formula & space group & functional & result & experiment \\
\hline
MnP-type SV & - & HSE12 & volume 13.3 Å³/atom & volume = 14.11 Å³/atom (diffraction) \\
Sc8Se7S5 & C2 & PET-MAD-S 1.6 (machine-learned potential) & energy of formation -2.08 eV/atom & - \\